DFT results

Sc4SbTe4 [C2/m]
functional: hybrid DFT (HSE06)
theoretical band gap: 0.00 eV

ZrRuCoGa [P4/nmm]
functional: DFT (r2SCAN)
remark: doubtful
largest spin moment on one atom: 0.715 μB

HfSiO4 [F-43m], -1.2% uniaxial strain along [110]
functional: MACE-MPA-0 (machine-learned potential)
volume: 23.3 Å³ per atom
experimental value: unstrained HfSiO4 (I41/amd): volume = 10.73 Å³/atom (diffraction)

TiSTe [P3m1], +3.6% biaxial strain in the (0001) plane, other dimensions held
functional: HSE03
remark: doubtful: the gap is so narrow that the bands may be crossed or inverted
theoretical band gap: 0.12 eV

RbFeGaF6 [P312], applied [0001]–[1-100] shear of +3.6%
functional: PBEsol+SOC
largest spin moment on one atom: 3.648 μB
largest orbital moment on one atom, in size: 0.024 μB

MnCo2Ni9 [P4/mmm]
functional: MEAM (force field)
volume: 11.1 Å³ per atom

In2BiO5 [C2/c]
functional: MACE-MPA-0 (machine-learned potential)
remark: without LO-TO splitting
top optical phonon: 553 cm⁻¹

Co5Al6 [Immm]
functional: BEEF-vdW
volume: 12.5 Å³ per atom

Cd5ZnS3Se3 [P3m1], -2.25% biaxial strain in the (10-10) plane
functional: DFT (r2SCAN)
mean electron mass: 0.14 electron masses

RhAgP2O8 [C2/m], biaxially strained by +1% in the (001) plane
functional: DFT (r2SCAN)
volume: 12.1 Å³ per atom

Zr4ZnCdS [P-1]
functional: DFT (r2SCAN)
density of states within about 0.4 eV of the Fermi level: 0.817 states/eV per atom

Ge7Si [P-4m2]
functional: SevenNet-0 (machine-learned potential)
energy of formation: -0.01 eV per atom

Fe4Ga [I4/m]
functional: optB88-vdW
remark: doubtful: it includes the strain energy of another functional's geometry
energy of formation: -0.03 eV per atom

BiVCl6 [R-3]
functional: DFT (r2SCAN)
volume: 25.1 Å³ per atom

LaYSbP [R3m]
functional: MS0
density of states within about 0.2 eV of the Fermi level: 0.130 states/eV per atom

Ti6MoFe [I4/mmm], +1.5% uniaxial strain along [001]
functional: rMS-RPBEl
density of states within about 0.2 eV of the Fermi level: 1.257 states/eV per atom